Sc4GeN3 in P63/mmc, In substituting for Ge, 1 in 6 | r²SCAN | DOS within ~0.4 eV of E_F: 0.185 states/eV per atom
MnIr8 in I4/mmm, no. 139, neutral iridium vacancy (next to 11 Ir and 1 Mn), 27-atom supercell | mBEEF | DOS within ~0.4 eV of E_F: 0.968 states/eV per atom | degree of spin polarisation around E_F: 0.94 % | largest atomic spin magnetic moment: 3.349 μ_B
In3Te4 in R-3m, no. 166 | TM | DOS within ~0.4 eV of E_F: 0.241 states/eV per atom
AgCu3 in P4/mmm, no. 123 | HSE12 | DOS within ~0.4 eV of E_F: 0.218 states/eV per atom
La2IrAgZn in P-1 | BEEF-vdW | DOS within ~0.4 eV of E_F: 0.711 states/eV per atom
MnSn2 in I4/mcm, no. 140, calcium on the manganese site, doped with 12.5% calcium | HSE06 | DOS within ~0.4 eV of E_F: 0.442 states/eV per atom | degree of spin polarisation around E_F: -21.43 % | cell spin magnetic moment: 26.77 μ_B | largest atomic spin magnetic moment: 4.362 μ_B
TaIrSi in Pnma, Mn substituting for Ta, 1 in 8 | PBEsol | DOS within ~0.4 eV of E_F: 0.407 states/eV per atom | degree of spin polarisation around E_F: 9.77 % | cell spin magnetic moment: 2.558 μ_B | largest atomic spin magnetic moment: 2.966 μ_B
Nb8V in I4/mmm, no. 139 | PBEsol | DOS within ~0.4 eV of E_F: 1.405 states/eV per atom | G_H: 30.06 GPa | Young's modulus (Voigt–Reuss–Hill average): 85.47 GPa | elastic stiffness constant C11: 262.6 GPa | elastic stiffness constant C12: 142.2 GPa | elastic stiffness constant C13: 140.0 GPa
Hf5ZrC4N2 in P3m1, no. 156, chlorine on the carbon site (site 1 of 4), 1 of 16 replaced | r2SCAN+SOC | DOS within ~0.4 eV of E_F: 0.185 states/eV per atom
Hf3Rh2In3 in P-62m, no. 189, platinum on the rhodium site, 1 of 6 replaced | vdW-DF-cx (remark: doubtful) | DOS within ~0.4 eV of E_F: 0.481 states/eV per atom
Y2CoIr2Rh in C2/m | PBEsol | DOS within ~0.4 eV of E_F: 0.940 states/eV per atom | G_H: 78.00 GPa | Young's modulus (Voigt–Reuss–Hill average): 205.8 GPa | highest zone-center phonon frequency of the computed cell: 253.6 1/cm | energy of mixing ΔE_mix (reference states: Y2Ir3Rh and Y2Co3Rh, both in space group R-3m): -32.75 meV/atom | ν_H: 0.319
ordered Sn1.5Si5.5C in P3m1, no. 156 | vdW-DF3-opt1 | DOS within ~0.4 eV of E_F: 0.135 states/eV per atom
NaCl-type MnN | PBEsol (remark: not the ground state) | DOS within ~0.4 eV of E_F: 0.620 states/eV per atom | degree of spin polarisation around E_F: -21.55 % | largest atomic spin magnetic moment: 2.409 μ_B [experiment: MnN (theta-MnN, tetragonally distorted NaCl type, I4/mmm): ordered moment 3.3 μB (for Mn, 300 K, neutron powder diffraction)]
Ba2CoPtO6 in Fm-3m, Cd substituting for Co, 1 in 4 | r²SCAN (remark: not the ground state) | DOS within ~0.4 eV of E_F: 0.418 states/eV per atom | degree of spin polarisation around E_F: -83.69 % | cell spin magnetic moment: 17 μ_B | largest atomic spin magnetic moment: 2.936 μ_B
Nb2ZnAl3 in P63/mmc, no. 194 | PBEsol | DOS within ~0.4 eV of E_F: 0.379 states/eV per atom | G_H: 106.4 GPa | Young's modulus (Voigt–Reuss–Hill average): 258.9 GPa | elastic stiffness constant C11: 296.5 GPa | elastic stiffness constant C12: 72.46 GPa | elastic stiffness constant C13: 81.72 GPa
ScIrAu2 in P4/mmm, no. 123, neutral iridium antisite on the gold site, 32-atom supercell | PBEsol | DOS within ~0.4 eV of E_F: 0.287 states/eV per atom
Ag7Cu in P-1, no. 2, neutral copper antisite on the silver site (site 1 of 4), 24-atom supercell | r2SCAN+SOC (remark: doubtful: the k-mesh, or the interpolation on it, may be too coarse) | DOS within ~0.4 eV of E_F: 0.240 states/eV per atom
Sc3InS in Pm-3m, no. 221 | r2SCAN-L | DOS within ~0.4 eV of E_F: 0.641 states/eV per atom
BaSr2Ca4 in P3m1, no. 156, neutral strontium antisite on the barium site, 28-atom supercell | vdW-DF3-opt2 | DOS within ~0.4 eV of E_F: 1.459 states/eV per atom
Ta2WVS8 in Pmm2, no. 25, chlorine on the sulfur site (next to 1 Ta and 2 V), 1 of 16 replaced | rVV10 | DOS within ~0.4 eV of E_F: 0.521 states/eV per atom | cell spin magnetic moment: 0.000 μ_B | largest atomic spin magnetic moment: 0.000 μ_B
Pd3Al in P4/mbm, no. 127, gold on the palladium site (site 1 of 3), 1 of 24 replaced | PBEsol | DOS within ~0.4 eV of E_F: 0.572 states/eV per atom
Nb2Pd in Fmmm, no. 69, titanium on the niobium site, 1 of 18 replaced | HISS | DOS within ~0.4 eV of E_F: 0.605 states/eV per atom
CoGa2 in Cmcm, no. 63 | r²SCAN | DOS within ~0.4 eV of E_F: 0.377 states/eV per atom
ScZrIn in P63/mmc, no. 194, tin on the indium site, 1 of 12 replaced | r²SCAN (remark: doubtful: the cells may differ in a second way, such as a distortion that only some of them made, so their differences needn't come from the stated change) | DOS within ~0.4 eV of E_F: 1.078 states/eV per atom